Computed values

HISS predicts that Sn2Si3 in Imm2 (at 4.5 GPa) (remark: doubtful) has a calculated lowest direct band-gap energy E_dir of 0.263 eV.
PBE0 predicts that BeAu2I3Br in Cm, #8 has a calculated lowest direct band-gap energy E_dir of 2.922 eV.
GLLB-SC predicts that β-cristobalite SiO2 in I-42d, #122 (under uniaxial strain of +2% in the [100] direction) has a calculated lowest direct band-gap energy E_dir of 10.23 eV. In experiments on unstrained SiO2 (P42/mnm), the optical gap is 8.75 eV (single crystal, 290 K, optical absorption threshold).
CAM-B3LYP gives α-Ga2O3 in R-3c, #167 a calculated lowest direct band-gap energy E_dir of 8.111 eV. In the lab, it shows a smallest direct gap of 5.3 eV (α (corundum)).
DFT-HSE06 gives Pb2TeBr2 in R-3m (on the lattice of Pb2TeI2) a calculated lowest direct band-gap energy E_dir of 2.293 eV.
DFT-HSE06 gives Sr2HfPtO6 in C2/m, #12 ((001) in-plane biaxial strain of -1.5%) a calculated lowest direct band-gap energy E_dir of 3.573 eV.
DFT-HSE06 predicts that rutile SnO2 ((110) in-plane biaxial strain of +3.6%) has a calculated lowest direct band-gap energy E_dir of 2.028 eV. When unstrained SnO2 (P42/mnm) is measured, the band gap is 3.6 eV (0 K).
GW (G₀W₀@PBEsol) predicts that tetragonal scheelite BiVO4 ((001) in-plane biaxial strain of +1%) has a calculated lowest direct band-gap energy E_dir of 3.605 eV.
AK13 predicts that V2MoO8 in Cmm2, #35 (under uniaxial strain of +1% in the [001] direction) has a calculated lowest direct band-gap energy E_dir of 1.760 eV.
r²SCAN+D3(BJ) predicts that RbSc2Cl7 in Cmmm (+3% biaxial strain in the (001) plane) has a calculated lowest direct band-gap energy E_dir of 2.849 eV.
DFT-HSE06 predicts that Ba3SrTa2O9 in P-3m1, #164 (+2% equibiaxial strain in (0001), other strain components zero) has a calculated lowest direct band-gap energy E_dir of 4.866 eV.
PBEsol+D3 gives Ba2SeTe in R3m, #160 a calculated lowest direct band-gap energy E_dir of 2.178 eV.
DFT-HSE06 predicts that Ga2Al3Sb5 in Imm2, #44 has a calculated lowest direct band-gap energy E_dir of 1.504 eV.
r²SCAN+D3(BJ) gives Ga3P2As in P3m1, #156 ((0001) in-plane biaxial strain of -3%) a calculated lowest direct band-gap energy E_dir of 1.890 eV.
MN12-SX predicts that GaBiSe in P21/m has a calculated lowest direct band-gap energy E_dir of 1.024 eV.
DFT-HSE06 predicts that RbAlTe2 in C2/c, #15 (cell parameters taken from CsAlTe2) has a calculated lowest direct band-gap energy E_dir of 2.939 eV.